Computed values

According to vdW-DF3-opt1, Cu₃PSe₄ (P4̄3m, #215) has an average DOS within approximately ±0.2 eV of the Fermi level of 0.335 states/eV per atom.
At the r2SCAN+D3(BJ)-ATM level, Cs₆OTe₂ (Fm3̄m, #225) shows a heat of formation of -1.29 eV atom⁻¹.
According to HSE06, InZnIrZr (F4̄3m, #216) has a volume of 17.3 Å^3/atom.
At the GFN1-xTB (tight binding) level, 2H-NbS₂ (P6₃/mmc, #194) (under +4.5% shear between [11̄00] and [0001]) (remark: without LO-TO splitting) shows a highest-frequency Γ mode without LO–TO splitting of 353 cm^-1. In experiments on unstrained NbS2 (3-layer polytype, R3m), the highest zone-centre phonon is 450 cm⁻¹ (Raman spectroscopy).
At the r2SCAN level, AlRuBiLaO₆ (R3, #146) shows a heat of formation of -2.30 eV atom⁻¹.
According to r2SCAN, Cs2SeI4 (I4/mmm) (+1.5% biaxial strain in the (001) plane) has a wavenumber of the lowest-lying optical phonon at the Brillouin zone centre (negative if imaginary) of 16.52 cm^-1, an orientationally averaged electronic relative permittivity εr,∞ of 3.472 and a long-wavelength refractive index n∞ averaged over polarisation directions of 1.863.
At the PET-OMAD-S (machine-learned potential) level, AlAuS₂ (R3̄m, #166) shows a heat of formation of -0.74 eV atom⁻¹.
At the r2SCAN level, Cs₃SO₄F (P4̄3m, #215) (remark: without LO-TO splitting) shows a highest-frequency Γ mode without LO–TO splitting of 1054 cm^-1.